First-principles data

## HfTi2N3 (P2/m)
GGA-PBEsol results
volume: 10 Å³/atom

## Ca4PAsI2 (C2/m)
GGA-PBE results
volume: 31 Å³/atom

## PbSnSe2Te (R3m)
rev-vdW-DF2 results
volume: 29 Å³/atom

## NbKO3 (Pm-3m)
SevenNet-0+D3(BJ) (machine-learned potential) results
volume: 13 Å³/atom
lab value: NbKO3 (P4mm): volume = 12.98 Å³/atom (diffraction)

## GaInCdSe4 (I-4)
revPBE results
volume: 30 Å³/atom

## VMoAs2 (P-3m1)
PET-OMat-S (machine-learned potential) results
volume: 16 Å³/atom

## Ta2LuYO8 (P2)
GGA-PBE results
volume: 13 Å³/atom

## Ni2FeOsB4 (Pm)
PET-OMat-S (machine-learned potential) results
volume: 9 Å³/atom

## HgMnSSe (P3m1)
GGA-PBEsol results
volume: 25 Å³/atom

## TiZrBa2O6 (P4/mmm)
GGA-PBEsol results
volume: 14 Å³/atom

## rock-salt ZnS (Fm-3m)
PET-OMat-S (machine-learned potential) results
volume: 17 Å³/atom
lab value: ZnS (10-layer polytype, P63mc): volume = 19.76 Å³/atom (diffraction)

## BiSbSe2Te (R3m)
PBE+D3(BJ) results
volume: 29 Å³/atom

## HfTiGe2O8 (Immm)
LDA results
volume: 10 Å³/atom

## Si5Ge3 (P-43m)
LDA results
volume: 21 Å³/atom

## ZrHfO4 (I-4m2)
MACE-MPA-0 (machine-learned potential) results
volume: 15 Å³/atom

## MnV (Pm-3m)
LDA results
volume: 11 Å³/atom
lab value: volume = 12.19 Å³/atom (diffraction)